* Ge3Cl8 (F-43c): vdW-DF3-opt2 calculated minimum direct band gap 3.276 eV
* SrCa2Sc4O9 (R32): evGW0@r²SCAN calculated minimum direct band gap 6.230 eV
* CuGa4AlTe8 (P-42m), +3% uniaxial strain along [001], other dimensions held: HSE06 hybrid DFT calculated minimum direct band gap 1.045 eV, median of the optical transition energies 4.753 eV
* CuInTe2 (Pmn21), -1.5% biaxial strain in the (001) plane: HISS calculated minimum direct band gap 0.741 eV, strain energy per atom 2.722 meV per atom, average in-plane normal stress (+ tensile, − compressive) -0.940 GPa [experiment: unstrained CuInTe2 (I-42d): band gap 0.93 eV (polycrystal, 295 K, diffuse reflectance)]
* Rb2AgBiBr6 (Fm-3m), +1% uniaxial strain along [111]: HSE06@PBE calculated minimum direct band gap 3.250 eV
* CH3N3O2Se (P-1): rVV10 calculated minimum direct band gap 3.010 eV
* HfZr3S3Se5 (Cm), +1.5% shear strain between [010] and [100]: HSE06+D3 calculated minimum direct band gap 1.223 eV, strain energy per atom 0.225 meV per atom, shear component of the stress tensor 0.116 GPa
* CHN (I4mm), at 2 GPa: HSE06+D3 calculated minimum direct band gap 8.147 eV, median of the optical transition energies 11.31 eV
* Li2KICl2 (I-42m), on the lattice of Li2TlICl2: HSE06 hybrid DFT calculated minimum direct band gap 5.611 eV
* Te2AsPCl2 (Cm): r²SCAN+D3(BJ) calculated minimum direct band gap 0.907 eV
* Cs2UO4 (I4/mmm), +0.75% biaxial strain in the (001) plane: HSE06 hybrid DFT calculated minimum direct band gap 3.814 eV
* C32H26P2O4 (P-1): DSH calculated minimum direct band gap 2.419 eV
* Rb2O (Fm-3m), on the lattice of K2O: DFT-LDA calculated minimum direct band gap 2.524 eV
* BaPbTi2O6 (Amm2), at 10 GPa: HSE06 hybrid DFT calculated minimum direct band gap 3.276 eV
* CdHg3STe3 (Amm2), +2% biaxial strain in the (001) plane, other dimensions held: PBE0 calculated minimum direct band gap 0.654 eV
* C6H11I3N2O (P21/c): B3LYP calculated minimum direct band gap 3.250 eV